crystal & symmetry & case & theory & result & observed \\
\hline
MgCdC2N4 & R-3m & 1 + 1 superlattice & PBEsol & C33 319.0 GPa; C44 7.71 GPa; Poisson's ratio from the Hill-averaged bulk and shear moduli 0.386 & - \\
C5Si3 & #38 & - & PBEsol & volume 9.6 Å3/atom & - \\
ScNiCoIn & F-43m & on the lattice of ScIrCoIn & rev-vdW-DF2+SOC & density of electronic states g(E) within roughly 0.2 eV on either side of the Fermi level 0.614 states/eV per atom; largest atomic spin magnetic moment 0.827 μ_B; highest atom-resolved orbital moment m_L in absolute value 0.062 μ_B & - \\
WGe2 & #139 & +2% biaxial strain in (001), no Poisson relaxation & r2SCAN & computed band gap 0.00 eV & - \\
Mg2CdZn2Se5 & #160 & biaxial ε_∥ = +1.5%, (0001) plane & PET-OMat-S (machine-learned potential) & energy relative to the unstrained structure 3.251 meV atom⁻¹; mean biaxial stress (tension positive) 1.311 GPa & - \\
Li3Tl & #225 & - & HSE06 & volume 18.4 Å3/atom & volume 18.55 Å³/atom (diffraction) \\
ordered Si0.5Sn0.5 & #186 & - & GW (G₀W₀@HSE06) & computed minimum vertical band gap 1.044 eV & - \\
GaAl2B2As5 & #160 & - & MACE-MPA-0 (machine-learned potential) & volume 19.9 Å3/atom & - \\